Calculations on c-ZrO2 with LDA yield a hole effective mass (harmonic mean over directions) of 0.709 m0.

With PBEsol, we obtain for ZnSe (P63mc, #186) (with the lattice vectors of ZnS) a ⟨d_NN⟩ of 2.320 Å and an average Se-site bond length (4 nearest neighbors) of 2.322 Å.

With PBE, we obtain for BaPdF4 (I4/mcm, #140) a volume per atom of 18.1 Å3/atom.

With rev-vdW-DF2, we obtain for AgGaSeTe (R3m, #160) (remark: doubtful: it includes the strain energy of another functional's geometry) a ΔE_f of -0.02 eV/atom.

Calculations on Ti4CdAlC2 (P-6m2) (+1.6% biaxial strain in the (10-10) plane) with AM05 yield a calculated band-gap energy of 0.00 eV.

Calculations on BaBSiH (P3m1, #156) with PBE yield a ΔE_f of -0.13 eV/atom.

With PBEsol, we obtain for InBPAs (R3m, #160) an a of 3.740 Å, a c lattice constant of 19.01 Å, a density of 5.008 g/cm^3 and a ⟨d_NN⟩ of 2.141 Å.

With LDA, we obtain for CdO (Fm-3m) (at 4 GPa) a density of states within about 0.2 eV of the Fermi energy of 0.037 states/eV per atom.

Calculations on Hf2Ga6C (Fm-3m, #225) with PET-OMat-S (machine-learned potential) (remark: without LO-TO splitting) yield a maximum zone-center phonon frequency (no LO-TO splitting) of 254 cm-1.

With PET-OMat-S (machine-learned potential), we obtain for InGaN2 (Cm) (+1.5% uniaxial strain along [100]) an energy difference ΔE with respect to the unstrained lattice of 1.902 meV/atom and a uniaxial stress σ (positive in tension) of 2.875 GPa.

With PBEsol, we obtain for TlAuNP (R3m, #160) (under an applied pressure of 3 GPa) a volume per atom of 18.6 Å3/atom.

With rev-vdW-DF2, we obtain for GeGa2Te4 (R3m, #160) (+0.8% isotropic strain within the (0001) plane) (remark: doubtful) a density of states within about 0.2 eV of the Fermi energy of 0.270 states/eV per atom.

Calculations on Zn4SSe3 (P4/mmm) with PBEsol yield a density of 6.226 g/cm^3, a ⟨d_NN⟩ of 2.552 Å, an a of 3.682 Å, a c lattice constant of 10.44 Å and an average Zn-site bond length (6 nearest neighbors) of 2.606 Å.

Calculations on GaAl5N3P3 (Cm, #8) with PBEsol yield an a of 12.55 Å, a unit-cell parameter b of 3.478 Å, a c lattice constant of 8.507 Å, a density of 3.174 g/cm^3, a ⟨d_NN⟩ of 2.056 Å and a ∠(a, c) of the conventional cell of 106.9 deg.

With r2SCAN+D3(BJ)-ATM, we obtain for In2Ga2SSe3 (P3m1) an electron effective mass of 0.15 m0.

With AM05, we obtain for PbZrO2Se (P4mm, #99) (+2% isotropic strain within the (100) plane) an electron effective mass of 0.53 m0.

Calculations on ordered AlP0.5As0.25Sb0.25 (P-42m, #111) with SCAN (remark: doubtful: it includes the strain energy of another functional's geometry) yield a ΔE_f of -0.53 eV/atom.

With r2SCAN, we obtain for B2 FeRh (Pm-3m) a volume per atom of 13.4 Å3/atom. When it is measured, the volume is 13.41 Å³/atom (diffraction).

Calculations on TiReS2Se2 (P3m1, #156) with r2SCAN yield a largest single-site spin moment (m_max) of 0.693 Bohr magnetons.

Calculations on SrYZnTaO6 (F-43m, #216) with PBEsol+U yield a volume per atom of 12.4 Å3/atom.

Calculations on MnCoNi6 (C2/m, #12) (-0.5% isotropic strain within the (001) plane) with MEAM (force field) yield a volume per atom of 11.1 Å3/atom.

Calculations on 3R-WS2 (R3m) (+3.6% shear strain between [1-100] and [0001]) with PET-OMAD-S+D3(BJ) (machine-learned potential) yield a lowest zone-center optical phonon frequency (negative if imaginary) of 286.8 cm-1.

Calculations on Mg3Cu3As4 (P-43m, #215) with MACE-MPA-0 (machine-learned potential) yield an isotropic shear modulus μ (Hill approximation) of 20.54 GPa, a Hill-averaged Young's modulus of 55.61 GPa, a stiffness matrix element C11 of 82.80 GPa, a stiffness matrix element C12 of 53.78 GPa and a stiffness matrix element C44 of 25.92 GPa.

With PET-OMat-S+D3(BJ) (machine-learned potential), we obtain for Cd4PTe2Br (Pmm2, #25) (ε_[100] = +2.4%, uniaxial) an energy difference ΔE with respect to the unstrained lattice of 2.244 meV/atom and a uniaxial stress σ (positive in tension) of 0.915 GPa.